| Compound | Space group | Case | experiment | Functional | Calculated bandgap [eV] |
|---|---|---|---|---|---|
| Zn3S2Se | #186 | - | - | DFT-HSE06 | 2.8 |
| GeSe2O6 | #14 | - | band gap = 5.27 eV (powder, optical diffuse reflectance) | DFT-HSE06 | 5.8 |
| LaMnFeGe2 | #119 | lattice fixed to that of LaMnFeSi2 | - | HSE03 | 0.0 |
| Na2PbCdCl6 | #146 | uniaxial strain ε = +0.5% along [1-100] | - | GW (G0W0@HSE06) | 5.9 |
| Nb2Ta | C2/m | - | - | DFT-r2SCAN | 0.0 |
| Ga8TeSe7 | #156 | ε = +1.5% along [11-20], all other strain components zero | - | B3LYP+SOC | 1.4 |
| In3Al2P2Sb3 | #160 | (0001) biaxial strain, ε = -3% | - | AM05 | 0.0 |
| RbLiO6 | C2/m | - | - | DFT (LDA) | 0.0 |